First-principles data

TaMo8 (I4/mmm) / HSE06 hybrid DFT / density of states within about 0.2 eV of the Fermi level 0.405 states/eV per atom
NaMg2AlSeS3 (Cm) / PET-MAD-S 1.6 (machine-learned potential) / shear modulus (Hill average) 17.04 GPa / Young's modulus (Hill average) 45.76 GPa / Poisson's ratio (Hill average) 0.343 / longitudinal speed of sound in a polycrystal 5.439 km/s / transverse speed of sound in a polycrystal 2.662 km/s / elastic Debye temperature 310.2 K
Ga4N3P (I-42m), neutral P-on-N antisite (site 2 of 2), 32-atom cell, from the pure elements / LAK (remark: doubtful: it includes the strain energy of another functional's geometry) / formation energy 2.24 eV
La2NiN2 (I4/mmm), neutral V_N center, supercell of 25 atoms / r2SCAN meta-GGA / density of states within about 0.4 eV of the Fermi level 0.326 states/eV per atom
MgSc2Hf (P4/mmm), neutral Mg_Sc center, 48-atom cell, chemical potentials of the pure elements / r2SCAN+rVV10+SOC (remark: doubtful: it includes the strain energy of another functional's geometry) / formation energy 0.15 eV
InGa4Al (C2/m), (100) facet, 10.2 Å slab / HSE06 hybrid DFT / work function 4.13 eV
SnS (P4/nmm), (001) facet, 11.8 Å slab / r2SCAN meta-GGA / calculated smallest direct gap 1.282 eV; vs lab value: bulk SnS (orthorhombic layered, Pnma): smallest direct gap = 1.33 eV (single crystal, 300 K, spectroscopic ellipsometry)
Mg3Pd (P63cm), neutral Mg vacancy (site 2 of 4), 24-atom cell, Pd-rich / r2SCAN meta-GGA / formation energy 0.45 eV
InCdTiCl6 (P312) / DFT (PBEsol) / shear modulus (Hill average) 6.96 GPa / Young's modulus (Hill average) 18.61 GPa / elastic constant C11 41.57 GPa / elastic constant C12 24.34 GPa / elastic constant C13 13.68 GPa / elastic constant C33 15.85 GPa
Mg2AuAg (P4/mmm), neutral V_Ag center, 32-atom cell, chemical potentials of the pure elements / r2SCAN-L (remark: doubtful: it includes the strain energy of another functional's geometry) / formation energy 0.40 eV
Ge3S2Se (P21/m), Te substituting for S (site 2 of 2), 1 in 8 / r2SCAN+rVV10 / substitution energy 0.82 eV
Mg2NiAg (Fm-3m) / DFT-LDA / density of states within about 0.4 eV of the Fermi level 0.401 states/eV per atom